formula; symmetry; system; experimental value; functional; remark; result
Al3Co3Nb2TaLi3; P1, No. 1; -; -; PBEsol; -; bulk modulus B 132 GPa
wurtzite CdTe; P63mc; -; CdTe (F-43m): volume = 34.01 Å³/atom (diffraction); PBEsol; -; cell volume per atom 34 Å3/atom
Cd3BeS4; I-42m, No. 121; -; -; HSE06; -; cell volume per atom 22 Å3/atom
Mn4PdFe4; I4/mmm, No. 139; -; -; r²SCAN; -; cell volume per atom 14 Å3/atom
In4IrSc5; P4/mmm, No. 123; -0.5% (001) biaxial strain; -; r²SCAN; -; cell volume per atom 21 Å3/atom
NiZnSi6N6; Fm-3m; -; -; PBEsol; -; conduction-band effective mass 0.67 m0
PtTa; Pm-3m, No. 221; -; -; r²SCAN; -; ΔHf -0.3 eV per atom
Ag2Cs4AsSb; Amm2, No. 38; -; -; r²SCAN; -; hole eff. mass (directional harmonic avg.) 1.350 m0
Fe2Si8As3P5; P1; P1 order with 58% unlike pairs; -; PBEsol; -; calculated band-gap energy 0.9 eV
Pd2Hf5; I4/mmm, No. 139; -; -; r²SCAN; -; density of states within about 0.2 eV of the Fermi energy 1.094 states/eV per atom
Ga2ZnCuIr4; P4/mmm, No. 123; -; -; vdW-DF-cx; -; density of states within about 0.2 eV of the Fermi energy 0.615 states/eV per atom
Lu3O; P63/mcm; -0.8% biaxial strain in the (10-10) plane; -; r²SCAN; -; "c 5.508 Å; density 10.56 g/cc; mean NN distance 2.352 Å; shortest Lu nearest-neighbour distance 2.339 Å; longest Lu bond length in the first coordination shell 2.364 Å; εzz (z normal to the (10-10) plane) 0.590 %"
NiAs-type VS; -; -; -; HSE06; -; "density of states within about 0.2 eV of the Fermi energy 0.597 states/eV per atom; mean Fermi velocity ⟨vF⟩ 4.477 10⁵ m/s"
HfCaN2; I41/amd, No. 141; -; -; PBEsol; -; ΔHf -1.7 eV per atom
SrGeTe2; P4/mmm; -; -; PBEsol; doubtful; hole eff. mass (directional harmonic avg.) 0.138 m0
FeCo2Ni2; R3m; -; -; MEAM (force field); -; bulk modulus B 209 GPa
VSi; Fm-3m, No. 225; -; -; RPA@r2SCAN; -; energy relative to the P213 phase 499.7 meV/atom
K2AgAuS2; P-6m2; -; -; PBEsol; doubtful: the cell is unstable against strain in DFT; "elastic modulus C44 15.05 GPa; Poisson's ratio (Voigt–Reuss–Hill average) 0.342; polycrystalline longitudinal sound velocity 3.398 km/s; shear sound speed (polycrystalline) 1.664 km/s; Debye temperature from elastic constants 192.2 K"
ZrSn2Se5Te; P3m1, No. 156; -; -; HSE06; -; density of states within about 0.2 eV of the Fermi energy 0.092 states/eV per atom
C14H22CuN4; P-1, No. 2; P = 1 GPa; -; M06-SX; -; "hole eff. mass (directional harmonic avg.) 6.442 m0; maximum site-projected spin moment 0.686 Bohr magnetons"
W2Sc2BC2; P1, No. 1; -1.6% (001) biaxial strain; -; HSE03; -; calculated band-gap energy 0.0 eV
Mo2Ag2O7; P-1, No. 2; +1% (100) biaxial strain; -; PBEsol; -; "strain energy 0.591 meV/atom; average in-plane stress (tensile positive) 0.613 GPa"
Cu3AuLi4; Pmm2, No. 25; -; -; PBEsol; -; cell volume per atom 14 Å3/atom
CdCrO6I; P-31c, No. 163; -; -; HSE06; -; maximum site-projected spin moment 2.841 Bohr magnetons
Ga2SiGeO6; P31m, No. 157; P = 3 GPa; -; PBEsol; -; cell volume per atom 12 Å3/atom
SbF4; P1; -; -; rev-vdW-DF2; -; hole eff. mass (directional harmonic avg.) 1.454 m0
In3Al3Sb2As4; P3m1; -; -; MACE-MPA-0 (machine-learned potential); -; lowest zone-centre optic mode frequency (negative when imaginary) 27.75 cm^-1
PdCu3Co4; P-6m2, No. 187; -; -; PBEsol+SOC; -; "density of states within about 0.2 eV of the Fermi energy 1.121 states/eV per atom; maximum site-projected spin moment 1.691 Bohr magnetons; maximum absolute local orbital moment 0.070 Bohr magnetons"
InRh2Fe; P4/mmm, No. 123; ordered, space group P4/mmm, 67% unlike pairs; -; PBEsol; -; energy difference ΔE with respect to the Fm-3m ordered configuration 37.48 meV/atom
SiO2; I41/amd, No. 141; under uniaxial strain of -1% in the [100] direction; unstrained SiO2 (P42/mnm): highest zone-centre phonon = 966.2 cm⁻¹ (Raman); r²SCAN; without LO-TO splitting; highest-frequency Γ mode without LO–TO splitting 1261 cm^-1
Sr2LiO2I; R-3m; -; -; GW (G0W0 from r2SCAN); -; calculated minimum vertical band gap 4.326 eV
Pd6SbTe2; I4mm, No. 107; -; -; PET-OMat-S (machine-learned potential); -; cell volume per atom 20 Å3/atom